{"compound": "Sc₂In", "space_group": "P6₃/mmc, No. 194", "system": "+1% biaxial strain in (11-20), no Poisson relaxation", "method": "DFT (PBE)", "density of states N(E) averaged over approximately EF ± 0.2 eV [states/eV per atom]": 1.369, "energy relative to the unstrained structure [meV per atom]": 2.343, "average in-plane normal stress (+ tensile, − compressive) [GPa]": 1.438}
{"compound": "Al₆MoO₁₂", "space_group": "R-3, No. 148", "method": "r2SCAN meta-GGA", "volume [Å³/atom]": 9.0}
{"compound": "germanium monosulfide", "system": "2D sheet, biaxial in-plane strain ε = +1.5%", "method": "DFT (PBE)", "remark": "doubtful: it relaxed to a cell whose proportions differ from the given one's by over 8%", "E_vac − E_CBM [eV]": 3.29}
{"compound": "C54 titanium disilicide", "space_group": "Fddd, No. 70", "system": "+2.25% biaxial strain in (001), no Poisson relaxation", "method": "DFT (PBE)", "average distance from each atom to its closest neighbor [Å]": 2.560, "minimum first-shell coordination distance d_min of Ti [Å]": 2.574, "maximum first-shell bond length around titanium [Å]": 2.842}
{"compound": "CdB₄Ge", "space_group": "Pmmm, No. 47", "method": "DFT (PBEsol)", "density of states N(E) averaged over approximately EF ± 0.2 eV [states/eV per atom]": 0.254}
{"compound": "chalcopyrite AgInS2", "space_group": "I-42d", "system": "+1% biaxial strain in the (110) plane", "method": "DFT (PBEsol)", "volume [Å³/atom]": 24.0, "experimental value": "unstrained AgInS2 (I-42d): volume 24.16 Å³/atom (diffraction)"}
{"compound": "InGaAl₂N₄", "space_group": "P3m1, No. 156", "method": "revPBE", "formation energy [eV/atom]": -0.54}
{"compound": "GaAlP2", "space_group": "P3m1", "system": "+1.5% uniaxial strain along [11-20], other dimensions held", "method": "MS2", "hole effective mass (harmonic mean over directions) [mₑ]": 0.339, "energy relative to the unstrained structure [meV per atom]": 2.345, "uniaxial stress (tension positive) [GPa]": 2.431}
{"compound": "ordered In₀.₂Sc₀.₈N", "space_group": "I4/m, No. 87", "method": "PET-OMat-S (machine-learned potential)", "remark": "without LO-TO splitting", "ω_max(Γ) [cm⁻¹]": 538}
{"compound": "Si₂CN₄", "space_group": "Aea2, No. 41", "system": "ε_biax = +1% in the (001) plane", "method": "DFT (PBEsol)", "conduction-band effective mass [mₑ]": 1.04}
{"compound": "Bi2RuFeO6", "space_group": "R3", "system": "-2% biaxial strain in the (0001) plane", "method": "DFT (PBEsol)", "lattice strain Δd/d0 of the (0001) planes [%]": 3.964}
{"compound": "TaNbO5", "space_group": "Pmc21", "method": "HSE06@PBE", "calculated VBM–CBM gap [eV]": 3.79}
{"compound": "hexagonal tungsten carbide", "space_group": "P-6m2, No. 187", "method": "DFT (PBE)", "volume [Å³/atom]": 10.6, "experimental value": "volume 10.38 Å³/atom (diffraction)"}
{"compound": "high quartz (silica)", "method": "WC", "calculated smallest direct gap [eV]": 5.843, "experimental value": "SiO2 (P42/mnm): optical gap 8.75 eV (single crystal, 290 K, optical absorption threshold)"}
{"compound": "RbAgSe", "space_group": "F-43m, No. 216", "method": "r2SCAN meta-GGA", "remark": "without LO-TO splitting", "ω_max(Γ) [cm⁻¹]": 149}
{"compound": "WTaS₂Se₂", "space_group": "P3m1, No. 156", "method": "optB88-vdW", "density of states N(E) averaged over approximately EF ± 0.4 eV [states/eV per atom]": 0.346}
{"compound": "CdO", "space_group": "P42/mnm", "method": "PET-MAD-S 1.6 (machine-learned potential)", "VRH shear modulus G [GPa]": 11.70, "aggregate Young's modulus Y (VRH) [GPa]": 33.71, "elastic stiffness c11 [GPa]": 94.76, "elastic stiffness c12 [GPa]": 87.22, "elastic stiffness c13 [GPa]": 105.1, "elastic stiffness c33 [GPa]": 160.4}
{"compound": "Ni3Cu3Sn2", "space_group": "Pm", "system": "-1% uniaxial strain along [100]", "method": "DFT (PBEsol)", "density of states N(E) averaged over approximately EF ± 0.2 eV [states/eV per atom]": 0.487, "energy relative to the unstrained structure [meV per atom]": 0.484, "uniaxial stress (tension positive) [GPa]": -1.191}
{"compound": "Zn₃CO", "space_group": "R32, No. 155", "method": "HSE06@PBE", "calculated VBM–CBM gap [eV]": 2.53}
{"compound": "Y₂In₂AlGaN₆", "space_group": "Pm, No. 6", "method": "DFT (PBE)", "hole effective mass (harmonic mean over directions) [mₑ]": 0.711}
{"compound": "LiPb₂ReO₆", "space_group": "Fm-3m, No. 225", "method": "SevenNet-l3i5 (machine-learned potential)", "VRH shear modulus G [GPa]": 23.81, "aggregate Young's modulus Y (VRH) [GPa]": 64.84, "elastic stiffness c11 [GPa]": 94.42, "elastic stiffness c12 [GPa]": 69.77, "elastic stiffness c44 [GPa]": 36.94}
{"compound": "CoSe", "space_group": "Cmcm", "system": "-1% biaxial strain in the (001) plane", "method": "DFT (PBE)", "maximum first-shell bond length around selenium [Å]": 2.456, "lattice strain Δd/d0 of the (001) planes [%]": 0.605}
{"compound": "BaSrZrSnO₆", "space_group": "F-43m, No. 216", "system": "ε_biax = -0.8% in the (001) plane", "method": "mBJ", "calculated smallest direct gap [eV]": 5.554}
{"compound": "ordered AlP₀.₅As₀.₅", "space_group": "F-43m, No. 216", "method": "HSE06 hybrid DFT", "calculated VBM–CBM gap [eV]": 2.11}
{"compound": "GaSBr", "system": "2D sheet, biaxial in-plane strain ε = +0.5%", "method": "DFT (PBEsol)", "hole effective mass (harmonic mean over directions) [mₑ]": 0.437, "energy relative to the unstrained structure [meV per atom]": 0.310, "avg. in-plane σ2D (tension > 0) [N/m]": 0.468}
{"compound": "In₂AlNSb₂", "space_group": "I-4m2, No. 119", "system": "-3% biaxial strain in (001), no Poisson relaxation", "method": "MACE-MPA-0 (machine-learned potential)", "energy relative to the unstrained structure [meV per atom]": 19.50, "average in-plane normal stress (+ tensile, − compressive) [GPa]": -4.238}
{"compound": "hexagonal perovskite rubidium nickel chloride", "method": "SevenNet-l3i5 (machine-learned potential)", "remark": "without LO-TO splitting", "ω_max(Γ) [cm⁻¹]": 280}
{"compound": "PbSi₇", "space_group": "I-42m, No. 121", "method": "DFT (PBE)", "volume [Å³/atom]": 22.4}
{"compound": "Ga₅PAs₂Sb₂", "space_group": "R3m, No. 160", "system": "external pressure of 6 GPa", "method": "DFT (PBE)", "cell length a [Å]": 4.039, "unit cell dimension c [Å]": 49.66, "density [g/cm^3]": 5.488, "average distance from each atom to its closest neighbor [Å]": 2.428, "minimum first-shell coordination distance d_min of As [Å]": 2.413, "maximum first-shell bond length around arsenic [Å]": 2.455}
{"compound": "SnSb₂S₂Te₂", "space_group": "R3m, No. 160", "method": "rev-vdW-DF2", "cell length a [Å]": 4.161, "unit cell dimension c [Å]": 39.23, "density [g/cm^3]": 5.773, "average distance from each atom to its closest neighbor [Å]": 2.871, "minimum first-shell coordination distance d_min of S [Å]": 2.741, "maximum first-shell bond length around sulfur [Å]": 3.148}
{"compound": "TiBiAl₂O₆", "space_group": "R32, No. 155", "method": "PW91", "density of states N(E) averaged over approximately EF ± 0.2 eV [states/eV per atom]": 0.312, "spin polarization P close to the Fermi level [%]": 99.96, "maximum spin magnetic moment on a single atom [μ_B]": 0.832}
{"compound": "Ba₄As₂O", "space_group": "I4/mmm, No. 139", "system": "same cell size and shape as Sr₄As₂O", "method": "DFT (PBEsol)", "remark": "doubtful: the gap is so narrow that the bands may be crossed or inverted", "calculated VBM–CBM gap [eV]": 0.08}